Simulation summary

Nb2CS MAX phase [P63/mmc] | DFT (r2SCAN) | ratio of the second-greatest to the greatest of the three principal plasma energies 1 | share of sunlight that a flat surface absorbs 35 % | transmittance of daylight through a film 200 nm thick 0.00 % | plasmonic quality −ε1/ε2 at 555 nm 0.85 | reflectance at 555 nm 64 % | contrast of the reflectance between polarisations at 555 nm 6 points
TlBrF [P4/mbm], temperature: 900, bands: hse06, carriers: holes, doping: 19 | strained cells' levels (r²SCAN, without spin-orbit coupling) | holes' deformation potential 2.5 eV
tetragonal thallium monoselenide | r²SCAN+rVV10 | lattice thermal conductivity along a at 300 K by the Boltzmann equation in r2SCAN 0.37 W/(m K) | lattice thermal conductivity along b at 300 K by the Boltzmann equation in r2SCAN 0.37 W/(m K) | lattice thermal conductivity along c at 300 K by the Boltzmann equation in r2SCAN 0.94 W/(m K) | free path beyond which half of the heat is carried at 300 K by the Boltzmann equation in r2SCAN 3.6 nm | mean lattice thermal conductivity with one isotope of each element at 300 K by the Boltzmann equation in r2SCAN 0.56 W/(m K) | share of the heat-carrying phonons' scattering that is by four-phonon collisions at 300 K by the Boltzmann equation in r2SCAN 33.6 %; vs lab value: thermal conductivity 0.5 W/(m K) (300 K), thermal conductivity 0.62 W/(m K) (295 K, less the electrons' part, lattice part)
sodium monophosphide [P2₁2₁2₁] | Boltzmann equation in r²SCAN | share of the lattice thermal conductivity that is tunnelling between modes at 300 K by the Boltzmann equation in r2SCAN 27.18 % | ratio of the best direction's lattice thermal conductivity to the worst's at 300 K by the Boltzmann equation in r2SCAN 1.55 | lattice thermal conductivity in its worst direction at 300 K by the Boltzmann equation in r2SCAN 0.87 W/(m K) | mean width of the phonons, as a share of their frequency, at 300 K by the Boltzmann equation in r2SCAN 4.65 % | mean lattice thermal conductivity at 300 K by the Boltzmann equation in r2SCAN 1.04 W/(m K)
Ti₃B₄ (titanium boride) [Immm] | DFT (r2SCAN) | bulk modulus 233 GPa
Ni₄Ta₂O₉ (nickel tantalum oxide) [P-3c1] | DFT (r2SCAN) | shear modulus 75 GPa | Young's modulus 200 GPa
Ga₂Hf₅N₃ (gallium hafnium nitride) [R-3m] | r²SCAN, with independent particles | film's extinction coefficient k at 365 nm 2.69 | film's refractive index n at 365 nm 1.85
monoclinic iron phosphate | HSE06, on the structure from r²SCAN+U, of the electrons alone, at long wavelengths | birefringence 0.034 | refractive index 1.754; vs lab value: FePO4 (heterosite, Pnma): refractive index 1.91 (at 589 nm, greatest principal value, natural mineral, may contain Mn)
SrAgAs (strontium silver arsenide) [P6₃/mmc] | DFT (r2SCAN) | volume 24.9 Å³/atom; vs lab value: volume 24.55 Å³/atom (diffraction)
aluminum chloride [C2/m], (110) facet | r²SCAN+rVV10 | surface energy 0.09 J/m2
NaLu2F7 [R-3m], (10-11) surface | DFT (r2SCAN) | surface energy 0.53 J/m2
Ba₃Al₃N₅ (barium aluminum nitride) [C2/c], temperature: 300, mass of: Al, mass: 69.7 | Boltzmann equation in r²SCAN, with Al's mass set to 69.7 | mean width of the phonons, as a share of their frequency, at 300 K by the Boltzmann equation in r2SCAN, with one element's mass changed 1.74 % | share of the lattice thermal conductivity that is tunnelling between modes at 300 K by the Boltzmann equation in r2SCAN, with one element's mass changed 20.08 % | share of the heat-carrying phonons' scattering that is by four-phonon collisions at 300 K by the Boltzmann equation in r2SCAN, with one element's mass changed 8.8 % | free path beyond which half of the heat is carried at 300 K by the Boltzmann equation in r2SCAN, with one element's mass changed 7.3 nm